First-principles data

## Ag1 As1 Ge1 P2 Si1 (P1, triclinic)
SevenNet-0 (machine-learned potential) results
remark: doubtful: it relaxed to a cell whose proportions differ from the given one's by over 8%
bulk modulus B: 56 GPa

## K2HgSe (Fm-3m)
r2SCANh results
calculated smallest valence-to-conduction band gap at the same k-point: 2.629 eV

## ordered Sn0.0625Ge0.75Si0.1875 (P3m1, trigonal), +1.5% isotropic strain within the (0001) plane
LDA results
volume per atom: 22.9 A^3/atom

## La2CuZnSi2 (Amm2)
BEEF-vdW results
electronic density of states near the Fermi level (within about 0.4 eV): 0.665 states/eV per atom

## KLaS2 (potassium lanthanum sulfide) (R-3m, rhombohedral)
PBEsol+D3 results
remark: without LO-TO splitting
top zone-centre optical mode: 242 1/cm

## Ge (germanium) (P42/mnm, tetragonal)
r2SCAN results
remark: without LO-TO splitting
top zone-centre optical mode: 295 1/cm
measured: Ge (diamond, Fd-3m): highest zone-centre phonon 300.7 cm⁻¹ (single crystal, 298 K, Raman scattering)

## SnGeSi3 (R3m)
HSE06 results
formation enthalpy: 0.11 eV per atom

## Sn4CdPbS2Te4 (Cm)
r2SCAN results
formation enthalpy: -0.38 eV per atom

## B1 Ba1 F1 Mg1 O3 (P-6, hexagonal)
PBEsol results
remark: without LO-TO splitting
top zone-centre optical mode: 1230 1/cm

## ordered GeS0.25Se0.25Te0.5 (R3m, rhombohedral), at 3 GPa
PBEsol results
remark: without LO-TO splitting
top zone-centre optical mode: 230 1/cm

## AgAlS2 (silver aluminum sulfide) (P3m1, trigonal)
PBEsol results
minimum optical phonon frequency ω_min at the Γ point (imaginary modes negative): 48.12 1/cm
relative permittivity εr (electronic contribution, averaged over directions): 8.032
mean long-wavelength refractive index: 2.834
birefringence n∥ − n⊥ relative to the optic axis: 0.179
measured: AgAlS2 (chalcopyrite, I-42d): refractive index 2.3

## As1 B6 P3 Sb2 (P1, triclinic)
r2SCAN results
crystal density: 4.741 g/cm³
average distance from each atom to its closest neighbor: 2.014 angstrom
lattice parameter a: 5.887 angstrom
b: 5.888 angstrom
cell parameter along the c axis: 5.897 angstrom
average distance d_avg from As to the 4 nearest atoms: 2.080 angstrom

## ordered LiCl0.5Br0.5 (P-4m2, tetragonal), at 1 GPa
r2SCAN+D3(BJ) results
static dielectric constant: 4.3

## MgIn2Ru3Ir3Sn3 (Imm2)
r2SCAN+SOC results
volume per atom: 16.2 A^3/atom

## ordered LaGaTe1.5Se0.5 (Pm, monoclinic)
HSE06 results
highest phonon frequency at q = 0 for the cell used in the calculation: 197.2 1/cm
mixing enthalpy with respect to Pmc21 LaGaSe2 and Pmc21 LaGaTe2: 2.329 meV/atom

## Ni1 O2 Pd1 (I4122, tetragonal)
HSE06 results
remark: doubtful
calculated electronic band gap: 1.72 eV

## sulvanite copper niobium sulfide (P-43m, cubic)
vdW-DF results
volume per atom: 22.4 A^3/atom
measured: volume 20.80 Å³/atom (294 K, diffraction)

## Ti2NiPt (P4mm)
SCAN results
electronic density of states near the Fermi level (within about 0.2 eV): 1.180 states/eV per atom
Fermi velocity averaged over the Fermi surface: 2.455 10⁵ m/s

## Br2 O2 Sr2 Zn1 (C2/m, monoclinic)
MACE-MPA-0 (machine-learned potential) results
bulk modulus B: 42 GPa

## Cd2AgInS4 (Cm)
PBEsol results
VRH shear modulus G: 16.31 GPa
Young's modulus E in the Hill approximation: 44.83 GPa
Poisson's ratio (Hill): 0.374
longitudinal sound speed in the polycrystalline material: 4.070 km/s
polycrystalline shear wave velocity: 1.823 km/s
θD from the mean sound velocity: 211.2 K

## Au1 In3 Ta4 (P4/mmm, tetragonal)
PBEsol results
C33: 229.3 GPa
C44: 83.41 GPa
Poisson's ratio (Hill): 0.346
longitudinal sound speed in the polycrystalline material: 4.066 km/s
polycrystalline shear wave velocity: 1.971 km/s
θD from the mean sound velocity: 249.6 K

## La2 S1 Sb1 (C2/m, monoclinic)
HSE06 results
electronic density of states near the Fermi level (within about 0.4 eV): 0.349 states/eV per atom
highest phonon frequency at q = 0 for the cell used in the calculation: 192.7 1/cm

## La3 N1 O1 S2 (C2/m, monoclinic), +0.75% shear deformation between [100] and [010]
r2SCAN results
minimum optical phonon frequency ω_min at the Γ point (imaginary modes negative): 62.68 1/cm
relative permittivity εr (electronic contribution, averaged over directions): 5.587
mean long-wavelength refractive index: 2.364

## Ga1 Li1 S1 Te1 (Cc, monoclinic)
r2SCAN results
bulk modulus B: 37 GPa

## monoclinic gallium oxide, -1.5% isotropic strain within the (001) plane
PBEsol results
volume per atom: 10.4 A^3/atom
measured: unstrained Ga2O3 (C2/m): volume 10.44 Å³/atom (273 K, diffraction)

## Ga1 P1 Se4 (P-42c, tetragonal), at 0.5 GPa
PBEsol+D3(BJ) results
remark: doubtful: it relaxed to a cell whose proportions differ from the given one's by over 8%
volume per atom: 24.5 A^3/atom

## Al2 Mo1 Pt1 (P4/mmm, tetragonal)
HSEsol+SOC results
volume per atom: 14.3 A^3/atom

## CsVBr6 (C2/m)
r2SCAN results
minimum optical phonon frequency ω_min at the Γ point (imaginary modes negative): 27.33 1/cm

## S3 Se2 Te1 Ti3 (R3, rhombohedral), at 2 GPa
r2SCAN+D3(BJ) results
minimum optical phonon frequency ω_min at the Γ point (imaginary modes negative): 107.8 1/cm

## Ac2NTeI (C2/m)
mBEEF results
remark: doubtful
orientationally averaged effective hole mass (harmonic average): 0.984 mₑ

## Al2 As2 In1 N1 (I-4m2, tetragonal), +1% isotropic strain within the (001) plane
TPSSh results
calculated smallest valence-to-conduction band gap at the same k-point: 0.346 eV

## Li2HfWO6 (R-3)
PBEsol results
remark: without LO-TO splitting
top zone-centre optical mode: 889 1/cm